When 3R beta-CCuNS (-2% biaxial strain in the (10-10) plane) is calculated with HSE06, the calculated minimum vertical band gap is 3.415 eV. In experiments on CCuNS (rhombohedral beta-CCuNS, R3m), the smallest direct gap is 3.84 eV (film, UV-vis absorption). We ran HSE06 on MgSr2Te3 (space group P-3m1) and found that its calculated minimum vertical band gap is 2.843 eV, its Voigt–Reuss–Hill shear modulus is 20.88 GPa, its Young's modulus E in the Hill approximation is 53.14 GPa, its C11 is 62.01 GPa, its C12 is 26.96 GPa and its C13 is 26.41 GPa. When ordered In0.25Al0.75As0.125P0.125Sb0.75 (space group Cm) is calculated with HSE06, the calculated minimum vertical band gap is 0.798 eV. When ordered In0.25Ga0.375Al0.375As (space group P3m1) (-0.8% biaxial strain in the (10-10) plane) is calculated with HSE06, the calculated minimum vertical band gap is 1.179 eV. We ran r2SCAN on Fr3CuAg2Bi2 (space group C2/m) and found that its calculated minimum vertical band gap is 1.492 eV. We ran B1WC on Be3MgSe4 (space group P-43m) (-1.5% biaxial strain in the (001) plane) and found that its calculated minimum vertical band gap is 3.439 eV, its elastic strain energy is 3.070 meV per atom and its mean biaxial stress (tension positive) is -1.699 GPa. When Br6IRb (space group R-3m) (on the lattice of RbICl6) is calculated with r2SCAN, the calculated minimum vertical band gap is 0.724 eV. When ordered Cd0.75Mg0.25S0.5Te0.5 (space group R3m) is calculated with HISS+SOC, the calculated minimum vertical band gap is 1.023 eV and the directionally averaged hole effective mass (harmonic mean) is 0.302 mₑ. We ran LDA on CdPb2S5Sn2 (space group R-3m) (remark: doubtful: the gap is so narrow that the bands may be crossed or inverted) and found that its calculated minimum vertical band gap is 0.099 eV. We ran HSE06+D3 on C7H7NO3Se (space group P-1) and found that its calculated minimum vertical band gap is 3.029 eV. When CdSc2SnO6 (space group R3) (-0.5% uniaxial strain along [0001]) is calculated with GLLB-SC, the calculated minimum vertical band gap is 4.972 eV. We ran r²SCANh on ordered BeSn0.5Ge0.5Sb2 (space group I-4) and found that its calculated minimum vertical band gap is 0.865 eV. We ran HSE06 on Cu2TiF6 (space group P-31m) and found that its calculated minimum vertical band gap is 2.014 eV. When NbO3Rb (space group R3m) (on the lattice of KNbO3) is calculated with r2SCAN, the calculated minimum vertical band gap is 3.472 eV. When AsCs2F6K (space group Fm-3m) is calculated with N12-SX, the calculated minimum vertical band gap is 6.159 eV. We ran HSE06 on HfO (space group I4_1md) (remark: doubtful) and found that its calculated minimum vertical band gap is 2.002 eV. We ran HSE06 on ordered K0.6Na0.4Br (space group I4/mmm) (on the lattice of K3In2Br5) and found that its calculated minimum vertical band gap is 5.028 eV. When 2H-SeZn (-1.5% uniaxial strain along [1-100]) is calculated with r2SCAN, the calculated minimum vertical band gap is 1.874 eV. Experiment gives unstrained SeZn (wurtzite, P63mc) a band gap of 2.83 eV (300 K, direct). We ran PBEsol on Lu4S4Te3 (space group C2/m) and found that its calculated minimum vertical band gap is 1.224 eV. When Bi2Te3 (space group Fmm2) is calculated with r²SCANh, the calculated minimum vertical band gap is 0.993 eV. In experiments on Bi2Te3 (R-3m), the smallest direct gap is 0.18 eV. We ran M06-2X on As3GaIn7N5 (space group P3m1) and found that its calculated minimum vertical band gap is 1.015 eV. When Ba4Bi3LiO12 (space group Im-3m) (+2% uniaxial strain along [111]) is calculated with optB88-vdW, the calculated minimum vertical band gap is 0.696 eV. When NbO4Sc (space group I4_1/a) is calculated with GW (G0W0 from r²SCAN), the calculated minimum vertical band gap is 5.299 eV. Measurements on NbO4Sc (monoclinic wolframite-type, P2/c) find a band gap of 4.8 eV (powder, UV-vis diffuse reflectance). We ran r2SCAN on ordered Sc0.6In0.4N (space group Immm) and found that its calculated minimum vertical band gap is 1.477 eV.